Computed values

| Compound | Space group | Case | Method | Remark | Result | measured |
|---|---|---|---|---|---|---|
| tetragonal MgZn4SSe4 | I-4m2 | +2% [001] uniaxial strain, lateral dimensions fixed | DFT-HSE06 | - | lowest optical phonon at the zone centre (negative if imaginary) 50.11 cm⁻¹ | - |
| rhombohedral SrSnSe2 | R-3m | - | DFT-PBEsol | - | bulk modulus 50 GPa | - |
| LuScIn | P4/nmm | on the lattice of LaScIn | vdW-DF-cx | - | density of states within about 0.2 eV of the Fermi level 1.484 states/eV per atom | - |
| tetragonal HfTiSi | P4/nmm | - | DFT (LDA) | - | density of states within about 0.2 eV of the Fermi level 0.842 states/eV per atom | - |
| SnSi4Ge2C | Pm | -1% biaxial strain in the (001) plane | DFT-r2SCAN | - | lowest optical phonon at the zone centre (negative if imaginary) 57.37 cm⁻¹ | - |
| rhombohedral BaMgTe2 | R-3m | - | DFT-PBEsol | - | energy of formation -1.24 eV per atom | - |
| monoclinic Mo2SSe2Te | Pm | -2% (001) biaxial strain | HSE06+D3 | - | computed band gap 1.45 eV | - |
| orthorhombic Ir3Pd3Ge2Si | Amm2 | - | WC | - | density of states within about 0.2 eV of the Fermi level 0.458 states/eV per atom | - |
| hexagonal SrPt2Cu3 | P6/mmm | - | DFT-HSE06 | - | volume 17.2 Å³ per atom | - |
| orthorhombic Mo2IrNi | Pmm2 | - | DFT-HSE06 | - | transverse speed of sound in a polycrystal 3.215 km/s; elastic Debye temperature 446.6 K | - |
| hexagonal Pt5Sn | P-62m | - | DFT-r2SCAN | - | energy of formation -0.20 eV per atom | - |
| Cu2CdPbS2Se2 | Fmm2 | - | HISS+SOC | doubtful | computed band gap 0.65 eV | - |
| rhombohedral ordered Sc0.5Al0.5N | R3m | +1% (0001) biaxial strain | BEEF-vdW | without LO-TO splitting | top optical phonon 669 cm⁻¹ | - |
| 2H-tantalum disulphide | P6_3/mmc | - | HSE06+D3(BJ) | - | volume 18.0 Å³ per atom | volume = 19.18 Å³/atom (diffraction) |
| SrAl2S4 | I422 | - | PET-OMat-S (machine-learned potential) | - | volume 24.0 Å³ per atom | - |
| Ir2CuZn | P4mm | - | DFT-PBEsol | - | volume 13.3 Å³ per atom | - |